Calculated properties

Calculations on Ba2InPO6 (Fm-3m) with DFT-PBEsol yield a heat of formation of -2.32 eV/atom. With DFT-PBEsol, we obtain for CaLiN (P42/mmc) a θD from elastic constants of 566.2 K. With rVV10, we obtain for Ga2Fe2S5 (P-3m1) (+2.4% uniaxial strain along [11-20]) (remark: not the ground state) a magnetic moment per atom of 0.79 μB/atom. With DFT-HSE06, we obtain for SnInRh2 (P4/mmm) a lowest optical-branch frequency at the BZ center (negative for an imaginary mode) of 105.7 cm^-1. With DFT-r2SCAN, we obtain for AlCuPdRh (F-43m) (at 12 GPa) a theoretical bandgap of 0.00 eV. With r²SCAN+SOC, we obtain for wolframite-type scandium tantalate (-2% uniaxial strain along [010]) a mean atomic volume of 11.5 A^3/atom. Calculations on AlAg4 (Immm) (at 10 GPa) with PET-OMAD-S (machine-learned potential) yield a lowest optical-branch frequency at the BZ center (negative for an imaginary mode) of 67.92 cm^-1. Calculations on AgHSe (Aem2) (+3% biaxial strain in the (100) plane) with optB88-vdW yield a lowest optical-branch frequency at the BZ center (negative for an imaginary mode) of 49.57 cm^-1. Calculations on GaAg2Sr (R-3m) (-0.8% uniaxial strain along [1-100]) with DFT-HSE06 yield a density of states within about 0.2 eV of the Fermi energy of 0.453 states/eV per atom, an average Fermi velocity of 7.345 10⁵ m/s, a strain-induced change in total energy of 0.560 meV per atom and an axial stress under uniaxial loading (tensile positive) of -0.943 GPa. Experiment gives unstrained RbH (Fm-3m) a band gap of 4.91 eV (powder, optical transmission). With DFT-PBEsol, we obtain for RbH (R3m) (on the lattice of CsH) a theoretical Eg^dir of 2.777 eV. With r²SCAN+SOC, we obtain for Zr2HfK3Te6 (Cm) a density of states within about 0.4 eV of the Fermi energy of 0.523 states/eV per atom. Calculations on InAl4P3As2 (Imm2) with DFT-r2SCAN (remark: without LO-TO splitting) yield an ω_max(Γ) of 444 cm^-1. With GW (G0W0@r²SCAN), we obtain for InAl3P2Sb2 (Cm) (+1% biaxial strain in the (001) plane) a theoretical Eg^dir of 1.887 eV. Calculations on CuAg3 (P63/mmc) with r²SCAN+rVV10 yield a heat of formation of 0.09 eV/atom. Calculations on LaRu2GeP (I4mm) with DFT (LDA) yield a density of states within about 0.2 eV of the Fermi energy of 0.449 states/eV per atom. Calculations on PtRu5 (P-6m2) with DFT-PBEsol yield a c33 of 606.0 GPa, a c44 of 139.5 GPa, a Drude plasma energy ħω_p averaged over directions of 7.232 eV, a free-carrier plasma energy in the ab plane of 7.806 eV, a free-carrier plasma energy in the c direction of 5.920 eV and a mean ρ0 × λ over crystal directions of 5.540 10⁻¹⁶ Ω m². Calculations on MoVZr (Imma) with DFT-r2SCAN yield a heat of formation of -0.11 eV/atom. With DFT-HSE06, we obtain for MnCd2S3 (P63mc) (remark: not the ground state) a mean atomic volume of 24.6 A^3/atom. With DFT-PBEsol, we obtain for Ta2WO8 (Cm) (+0.75% biaxial strain in the (001) plane) (remark: without LO-TO splitting) an ω_max(Γ) of 951 cm^-1. With BEEF-vdW, we obtain for Cd4S2SeTe (R3m) (+1.5% uniaxial strain along [1-100]) a lowest optical-branch frequency at the BZ center (negative for an imaginary mode) of 24.02 cm^-1. Calculations on Zn3Cd3O2Te4 (Cm) with DFT-PBEsol yield a density of states within about 0.4 eV of the Fermi energy of 0.166 states/eV per atom. Calculations on TiHf2Se6 (R-3) with vdW-DF3-opt1 (remark: doubtful: it includes the strain energy of another functional's geometry) yield a heat of formation of -1.31 eV/atom. With DFT-HSE06, we obtain for Hg4MgSTe4 (I-4m2) (at 1.5 GPa) a theoretical Eg^dir of 0.585 eV. With DFT-r2SCAN, we obtain for ZnHgMg2Te4 (I-42m) an average high-frequency dielectric constant of 7.082 and an orientationally averaged refractive index in the long-wavelength limit of 2.661. With rev-vdW-DF2, we obtain for MgGeAs2 (I-42d) (at 2 GPa) a mean atomic volume of 24.9 A^3/atom. Calculations on CdZn2Se2Te (Cmc21) with Stillinger-Weber (force field) yield a lowest optical-branch frequency at the BZ center (negative for an imaginary mode) of 68.09 cm^-1. With SevenNet-0 (machine-learned potential), we obtain for AgNiBa2N (P4/mmm) a heat of formation of -0.38 eV/atom. Calculations on TaLi7O6 (R3) with DFT-r2SCAN yield a theoretical bandgap of 5.01 eV. Calculations on Sc2GeS4 (R-3m) with PET-OMat-S+D3(BJ) (machine-learned potential) yield a lowest optical-branch frequency at the BZ center (negative for an imaginary mode) of 24.79 cm^-1. When unstrained BN (zinc blende, F-43m) is measured, the highest zone-centre phonon is 1055 cm⁻¹ (UV Raman). With DFT-HSE06, we obtain for BN (boron nitride) (F-43m) (+1.5% shear strain between [110] and [001]) (remark: without LO-TO splitting) an ω_max(Γ) of 1103 cm^-1. Calculations on D022 Pd3Nb (I4/mmm) (+3.6% shear strain between [110] and [001]) with DFT-HSE06 (remark: without LO-TO splitting) yield an ω_max(Γ) of 214 cm^-1. With DFT-PBEsol, we obtain for BaPdGeSi2 (I4mm) a c33 of 139.4 GPa, a c44 of 56.86 GPa, a VRH Poisson's ratio of 0.259, a polycrystalline longitudinal elastic wave velocity vl of 4.941 km/s, a polycrystalline transverse sound velocity of 2.817 km/s and a θD from elastic constants of 343.8 K.